First-principles data

| crystal | symmetry | case | method | remark | result | lab value |
|---|---|---|---|---|---|---|
| Cs2InCrCl6 | Fm-3m | - | DFT-PBEsol | not the ground state | mean atomic volume 29 Å^3/atom | - |
| Zr4Nb2C3N3 | C2/m | Hf substitutional on Zr (Hf_Zr), 1/12 substitution | vdW-DF3-opt1 | doubtful: it includes the strain energy of another functional's geometry | substitution energy -0.1 eV | - |
| Zr2V3Pt | P6_3/mmc | neutral Pt-on-Zr antisite (Pt_Zr), 36-site supercell | DFT-PBEsol | - | DOS near E_F (about ±0.4 eV) 1.032 states/eV per atom | - |
| NaBH3 | P-1 | neutral B vacancy (V_B), 60-atom supercell, elemental reference states | DFT-PBEsol | - | formation energy E_f 2.5 eV | - |
| RbTlS(110) | C2/m | thickness t = 4.2 Å | HISS | - | calculated direct gap E_g,dir 2.655 eV | - |
| silicon dioxide | C2/m | - | DFT-PBEsol | - | mean atomic volume 8 Å^3/atom | SiO2 (P3121): volume 12.62 Å³/atom (diffraction) |
| FeNi4Al3 | Cmmm | - | PET-OMat-S (machine-learned potential) | not the ground state | ΔE_f -0.5 eV atom⁻¹ | - |
| Ni3Sn2 | R-3m | (10-11) surface, 4.4 Å film | HISS | - | calculated energy band gap 0.0 eV | - |
| CoAu2CuSn4 | P3m1 | neutral Cu-on-Au antisite (next to 1 Au, 1 Cu and 6 Sn), 32-atom cell | DFT-r2SCAN | - | DOS near E_F (about ±0.4 eV) 0.452 states/eV per atom | - |
| Mg4PbP2As2 | P4/mmm | neutral Pb vacancy (V_Pb), 36-site supercell | DFT-PBEsol | - | DOS near E_F (about ±0.4 eV) 0.518 states/eV per atom | - |
| W2B3(100) | Imm2 | thickness t = 7.6 Å | DFT-PBEsol | - | calculated energy band gap 0.0 eV | - |
| PdAuAg4 | C2/m | - | PET-OMat-S (machine-learned potential) | - | bulk elastic modulus 104 GPa | - |
| MgZn3S4 | Cm | Hg substituting for Zn (site 1 of 3), 1 in 12 | RS-DDH | - | calculated width of the largest electronic gap close to E_F 3.500 eV; calculated energy gap between occupied and unoccupied states 3.500 eV | Zn0.75Mg0.25S (alloy, P63mc): band gap 3.95 eV (film, 300 K, optical transmission) |
| In2TeSe | P-3m1 | isolated sheet, 2-layer stack | r2SCAN+D3(BJ) | - | calculated energy band gap 1.3 eV | - |
| LaCO(010) | C2/m | thickness t = 4.0 Å | DFT (LDA) | - | E_vac − E_CBM 1.7 eV | - |
| VCu3O6(110) | Cmc2_1 | thickness t = 13.2 Å | DFT-PBEsol | doubtful: two programs disagree under PBEsol | net spin moment 0.2 μB/atom | - |
| Ti3VC3(001) | Cmcm | thickness t = 10.8 Å | DFT-r2SCAN | - | E_vac − E_F 4.0 eV | - |
| Pb2OF2(100) | P4_2/nmc | thickness t = 16.3 Å | DFT-r2SCAN | - | IP 6.6 eV | - |
| PtSe2Br2 | C2/m | isolated sheet, number of layers: 1 | rVV10 | - | cleavage energy 0.4 J m-2 | - |
| AgZnTe2(110) | I-42d | thickness t = 6.6 Å | vdW-DF2 | - | E_vac − E_F 5.8 eV | - |
| Co3Si | Fm-3m | Al substitutional on Si (Al_Si), 1/8 substitution | DFT-HSE06 | - | DOS near E_F (about ±0.4 eV) 0.182 states/eV per atom; spin polarization around the Fermi energy 33.42 %; total magnetic moment per cell 35 Bohr magnetons; maximum site-projected spin moment 2.119 Bohr magnetons | - |
| K2CuCoH6 | - | (11-20) thin film, slab thickness of about 11 Å, indexed in the ordered cell, H atoms nearest the surface replaced with F | DFT-HSE06 | - | IP 5.4 eV | - |
| beryllia | P4_2/mnm | Se substitutional on O (Se_O), 1/16 substitution | r2SCAN+D4 | - | calculated width of the largest electronic gap close to E_F 5.887 eV; calculated energy gap between occupied and unoccupied states 5.887 eV | undoped BeO (P63mc): band gap 10.59 eV (ground-state structure, not zinc-blende) |
| 1T-niobium diselenide | - | vanadium substitutional on Nb, 1/9 substitution | DFT-r2SCAN | doubtful | total magnetic moment per cell 3.387 Bohr magnetons | - |